Simulation summary

At the DFT (LDA) level, orthorhombic AlCoPtNi (Pmmm) (-1% uniaxial strain along [001]) shows a magnetic moment of 0.4 Bohr magnetons per atom.
At the rSCAN level, L10 CoPt (P4/mmm) (spins ferromagnetic) shows a magnetic moment of 1.3 Bohr magnetons per atom. Experimentally, CoPt (P4/mmm) has a net moment of 1.2 μB/atom.
According to DFT-PBE, CoAl (R-3m) (spins alternating (10-11) planes) has a magnetic moment of 0.0 Bohr magnetons per atom.
According to DFT-PBE, NiAs-type MnSe (P63/mmc) (+2% biaxial strain in the (0001) plane) has a magnetic moment of 0.0 Bohr magnetons per atom.
According to DFT-PBE, hexagonal SrRh3Co3As4 (P-6m2) has a magnetic moment of 0.1 Bohr magnetons per atom.
According to PBE+U, rhombohedral V3InO6 (R3) (spins alternating (10-10) planes) has a magnetic moment of 0.0 Bohr magnetons per atom.
According to r²SCAN+rVV10, rhombohedral FeMn2SnO6 (R3) (remark: not the ground state) has a magnetic moment of 1.3 Bohr magnetons per atom.
At the DFT-PBEsol level, tetragonal Y2CoNiO6 (P4mm) (on the lattice of Bi2CoNiO6) shows a magnetic moment of 0.1 Bohr magnetons per atom.
At the DFT-r2SCAN level, orthorhombic Sr4CuCrO6 (Cmcm) shows a magnetic moment of 0.0 Bohr magnetons per atom.
At the DFT-PBE level, layered perovskite Sr2VO4 shows a magnetic moment of 0.1 Bohr magnetons per atom.
According to optB88-vdW, tetragonal Y2TiAlO6 (P4/mmm) has a magnetic moment of 0.1 Bohr magnetons per atom.
According to DFT-PBEsol, Ba3Sr3Mn2N6 (P-6) has a magnetic moment of 0.1 Bohr magnetons per atom.
At the DFT-r2SCAN level, orthorhombic Ni2InCrO5 (Cmcm) shows a magnetic moment of 0.0 Bohr magnetons per atom.
At the PBE+U level, trigonal CsVRe2O8 (P-3m1) shows a magnetic moment of 0.2 Bohr magnetons per atom.
According to DFT-r2SCAN, thortveitite-type copper(II) pyroarsenate (remark: not the ground state) has a magnetic moment of 0.2 Bohr magnetons per atom.
According to DFT-PBEsol, rhombohedral RuCo (R-3m) (+3.38% shear strain between [11-20] and [0001]) (remark: not the ground state; doubtful) has a magnetic moment of 0.5 Bohr magnetons per atom.
At the RPBE level, MoCo (R-3m) (remark: not the ground state) shows a magnetic moment of 0.4 Bohr magnetons per atom.
At the DFT-r2SCAN level, orthorhombic KNaFeF4 (Fmm2) shows a magnetic moment of 0.0 Bohr magnetons per atom.
According to DFT (LDA), Pb2FeNbO6 (P4/mmm) (-0.8% uniaxial strain along [001]) has a magnetic moment of 0.3 Bohr magnetons per atom.
At the DFT-PBE level, FeCo2NiB2 (Cm) (+2% biaxial strain in the (001) plane) shows a magnetic moment of 0.8 Bohr magnetons per atom.
According to DFT-PBE, orthorhombic RuCo2Ni (Pmm2) has a magnetic moment of 0.9 Bohr magnetons per atom.
At the DFT-r2SCAN level, tetragonal Rb4CuVF8 (P4/mmm) shows a magnetic moment of 0.3 Bohr magnetons per atom.
According to WC, orthorhombic FeCoNi2 (Pmm2) (+1.6% biaxial strain in the (010) plane) has a magnetic moment of 1.4 Bohr magnetons per atom.
According to DFT-PBE, CoNiAl2 (P2/m) has a magnetic moment of 0.2 Bohr magnetons per atom.
According to DFT-r2SCAN, orthorhombic Co3Ag3Al2 (Fmmm) has a magnetic moment of 0.5 Bohr magnetons per atom.
At the PBE+U level, KNa3GdPb6 (P63/mmc) shows a magnetic moment of 0.7 Bohr magnetons per atom.
At the r²SCAN+rVV10 level, orthorhombic Mn3Co3Ge2 (Amm2) shows a magnetic moment of 1.9 Bohr magnetons per atom.
According to DFT-PBE, ScFe6Ge6 (P6/mmm) (+0.75% shear strain between [1-100] and [11-20]) has a magnetic moment of 0.8 Bohr magnetons per atom.
At the RPBE+U level, Na2Mn3TaO8 (R-3m) (remark: not the ground state) shows a magnetic moment of 0.9 Bohr magnetons per atom.
At the DFT-r2SCAN level, Mn2RuPtP2 (Pmn21) shows a magnetic moment of 1.1 Bohr magnetons per atom.
According to DFT (LDA), tetragonal MgMnO2 (P4/mmm) (on the lattice of MgFeO2) has a magnetic moment of 0.7 Bohr magnetons per atom.
According to DFT-r2SCAN, monoclinic Mn7Co5O16 (C2) has a magnetic moment of 0.1 Bohr magnetons per atom.